First-principles data

revPBE run on RbBa2P5O15 [Pc] finished: volume = 16.7 Å³ per atom; vs measured: volume 14.94 Å³/atom (173 K, diffraction)
vdW-DF3-opt2 run on C15 ZrCr2 [Fd-3m] finished: compression modulus = 189 GPa; vs measured: bulk modulus 162 GPa (C15)
r2SCANh run on rocksalt ZrN finished: a-axis lattice constant = 4.576 Å; vs measured: a = 4.585 Å (rocksalt, diffraction)
HSE06+D3 run on dolerophanite (Cu₂O₅S) finished: spin moment per Cu atom = 0.75 μ_B; vs measured: ordered moment 0.86 μB (monoclinic dolerophanite, for Cu, 1.5 K, neutron powder diffraction)
PBE+D3 run on cubic Ba [No. 229] finished: modulus of elasticity in shear (isotropic) = 6.16 GPa, polycrystalline elastic modulus E = 15.1 GPa, isotropic Poisson ratio ν = 0.223, C11 = 12.4 GPa, C12 = 7.4 GPa, C13 = 7.4 GPa; vs measured: shear modulus 4.86 GPa, Young's modulus 12.4 GPa (bcc), Poisson's ratio 0.28 (bcc, polycrystal, derived from measured elastic moduli), C11 12.6 GPa (single crystal), C12 8 GPa (single crystal)
r2SCAN+U with independent particles and r2SCAN+U's gap run on Ni3(BO3)2 [Pnnm], on the r2SCAN+U structure finished: electronic contribution to the dielectric constant = 3.75
DD-RSH-CAM run on orthorhombic CdDyCsSe₃ [No. 63], geometry from r2SCAN plus rVV10 nonlocal correlation (remark: 4f levels left out) finished: computed Eg^dir = 3.79 eV; vs measured: band gap 2.57 eV (single crystal, (010) face)
r2SCAN run on antifluorite Be₂B [No. 225] finished: a-axis lattice constant = 4.571 Å; vs measured: a = 4.67 Å (diffraction)
PBE run on otavite (CdCO₃) [No. 167] finished: formation energy = -1.35 eV atom⁻¹; vs measured: formation enthalpy -1.556 eV/atom
RPBE run on orthorhombic HfPbO₃ [No. 55] finished: static k value = 139.0; vs measured: static permittivity 120 (powder, dielectric measurement at room temperature)
BLYP run on EuF2 [Fm-3m] (remark: without LO-TO splitting) finished: highest-frequency Γ mode without LO–TO splitting = 262 1/cm
LAK run on karrooite (MgTi2O5) [Cmcm] finished: computed band gap = 3.38 eV; vs measured: band gap 3.4 eV (pseudobrookite)
OFR2 run on C15b Ni₅Zr finished: a-axis lattice constant = 6.616 Å; vs measured: a = 6.708 Å (powder, X-ray diffraction)
revPBE+D3 run on CsGdHgSe3 [Cmcm] (remark: in its own antiferromagnetic order) finished: net spin moment = 0.00 μ_B/atom
optB88-vdW run on cubic GaN finished: volume = 11.7 Å³ per atom; vs measured: GaN (P63mc): volume 11.52 Å³/atom (diffraction)
BLYP run on CrP4 [C2/c] finished: spin moment per Cr atom = 1.10 μ_B